First-principles data

DFT (PBEsol) predicts that RhPt2Sn (space group P4/mmm) (+2.4% uniaxial strain along [110], other dimensions held) (remark: without LO-TO splitting) has a highest Γ-point phonon frequency of 193 cm-1. DFT (r2SCAN) gives K2PbSTe (space group P21/m) (+2.4% shear strain between [100] and [010]) (remark: without LO-TO splitting) a highest Γ-point phonon frequency of 290 cm-1. DFT (r2SCAN) predicts that ordered Mg0.75Hg0.25S (space group P-43m, No. 215) (at p = 3 GPa) (remark: without LO-TO splitting) has a highest Γ-point phonon frequency of 377 cm-1. SevenNet-l3i5 (machine-learned potential) gives ordered PbS0.5Se0.5 (space group I41/amd, No. 141) (at p = 3 GPa) (remark: without LO-TO splitting) a highest Γ-point phonon frequency of 178 cm-1. DFT (PBEsol) predicts that In3Ga2AsSb4 (space group R3m, No. 160) (uniaxial [0001] strain of -1.5%) (remark: without LO-TO splitting) has a highest Γ-point phonon frequency of 239 cm-1. DFT (PBEsol) gives Sn3AsO4F3 (space group R3, No. 146) (constrained to the Sn3PO4F3 lattice) (remark: without LO-TO splitting) a highest Γ-point phonon frequency of 812 cm-1. vdW-DF2 predicts that kesterite Cu2ZnSnSe4 (space group I-4, No. 82) (remark: without LO-TO splitting) has a highest Γ-point phonon frequency of 188 cm-1. Measurements on it find a highest zone-centre phonon of 236 cm⁻¹ (powder, Raman). DFT (PBEsol) predicts that Mg6S2Te3Se (space group Cm) (remark: without LO-TO splitting) has a highest Γ-point phonon frequency of 351 cm-1. DFT (r2SCAN) gives Ga2TaBiO8 (space group Cmmm, No. 65) (constrained to the Ga2TaSbO8 lattice) (remark: without LO-TO splitting) a highest Γ-point phonon frequency of 865 cm-1. DFT (PBEsol) predicts that Na2LiInBr2Cl4 (space group P1, No. 1) (+1.6% strain along [100], no Poisson relaxation) (remark: without LO-TO splitting) has a highest Γ-point phonon frequency of 268 cm-1. MACE-MPA-0 (machine-learned potential) predicts that RuIr5 (space group Cmmm, No. 65) (remark: without LO-TO splitting) has a highest Γ-point phonon frequency of 191 cm-1. r²SCAN+rVV10 predicts that Sn2WMoS8 (space group P3m1, No. 156) (remark: without LO-TO splitting) has a highest Γ-point phonon frequency of 433 cm-1. rVV10 predicts that In4Se3S (space group R3m) (-1% biaxial strain in the (0001) plane) (remark: without LO-TO splitting) has a highest Γ-point phonon frequency of 252 cm-1. PET-OMat-S (machine-learned potential) predicts that TiPdGe (space group P-62m) (remark: without LO-TO splitting) has a highest Γ-point phonon frequency of 245 cm-1. SOGGA11 predicts that zinc blende BeSe (space group F-43m, No. 216) (remark: without LO-TO splitting) has a highest Γ-point phonon frequency of 512 cm-1. Experiment gives BeSe (F-43m) a highest zone-centre phonon of 501 cm⁻¹ (film, Raman scattering). DFT (r2SCAN) predicts that Mo3Co3Al2 (space group R32, No. 155) (at p = 8 GPa) (remark: without LO-TO splitting) has a highest Γ-point phonon frequency of 360 cm-1. MACE-MPA-0+D3(BJ) (machine-learned potential) gives AlBiSe3 (space group C2/m, No. 12) (remark: without LO-TO splitting) a highest Γ-point phonon frequency of 349 cm-1. hybrid DFT (HSE06) gives fluorite-type PtSn2 (space group Fm-3m) (-2.4% biaxial strain in the (110) plane) (remark: without LO-TO splitting) a highest Γ-point phonon frequency of 161 cm-1. hybrid DFT (HSE06) gives BaAg2SiSe4 (space group I-42m, No. 121) ((001) biaxial strain, ε = +0.5%) (remark: without LO-TO splitting) a highest Γ-point phonon frequency of 416 cm-1. PBEsol+D3(BJ) predicts that KMg4SbBi2 (space group P4/mmm, No. 123) (uniaxial [001] strain of +0.8%) (remark: without LO-TO splitting) has a highest Γ-point phonon frequency of 275 cm-1. DFT (PBEsol) gives CoCrN2 (space group P63mc, No. 186) (constrained to the CoMoN2 lattice) (remark: without LO-TO splitting) a highest Γ-point phonon frequency of 663 cm-1. DFT (r2SCAN) predicts that BAlAs2 (space group Pmm2, No. 25) ((001) biaxial strain, ε = -3%) (remark: without LO-TO splitting) has a highest Γ-point phonon frequency of 648 cm-1. SOGGA gives MgBe2ZnS4 (space group P-42m) (+2% biaxial strain in the (001) plane, other dimensions held) (remark: without LO-TO splitting) a highest Γ-point phonon frequency of 539 cm-1. hybrid DFT (HSE06) predicts that WNi2 (space group Immm, No. 71) ((001) biaxial strain, ε = +2%) (remark: without LO-TO splitting) has a highest Γ-point phonon frequency of 274 cm-1. DFT (PBEsol) predicts that LiLa2AuO2Te2 (space group P-4m2, No. 115) ((001) biaxial strain, ε = -0.75%) (remark: without LO-TO splitting) has a highest Γ-point phonon frequency of 408 cm-1. SevenNet-l3i5 (machine-learned potential) gives Cs3TeO3F3 (space group R3, No. 146) (remark: without LO-TO splitting) a highest Γ-point phonon frequency of 734 cm-1. DFT (PBEsol) gives Ga5PAs2Sb2 (space group Imm2, No. 44) (remark: without LO-TO splitting) a highest Γ-point phonon frequency of 328 cm-1. DFT (r2SCAN) predicts that tetragonal SiS2 (space group I-42d) (-1.6% biaxial strain in the (001) plane) (remark: without LO-TO splitting) has a highest Γ-point phonon frequency of 546 cm-1. As measured, unstrained SiS2 (bulk chain structure of edge-sharing tetrahedra, Ibam) has a highest zone-centre phonon of 630 cm⁻¹ (Raman). DFT (r2SCAN) gives Zn3HgW2O8 (space group P1, No. 1) (uniaxial [001] strain of -2.4%) (remark: without LO-TO splitting) a highest Γ-point phonon frequency of 916 cm-1. PET-MAD-S 1.6 (machine-learned potential) predicts that BeMg3TeS3 (space group R3m, No. 160) (remark: without LO-TO splitting) has a highest Γ-point phonon frequency of 465 cm-1. hybrid DFT (HSE06) predicts that V6N (space group P-31m, No. 162) (constrained to the Mn6N lattice) (remark: without LO-TO splitting) has a highest Γ-point phonon frequency of 877 cm-1. PET-MAD-S 1.6 (machine-learned potential) predicts that Ti3Sn (space group Pm-3m) (-0.5% uniaxial strain along [111]) (remark: without LO-TO splitting) has a highest Γ-point phonon frequency of 256 cm-1.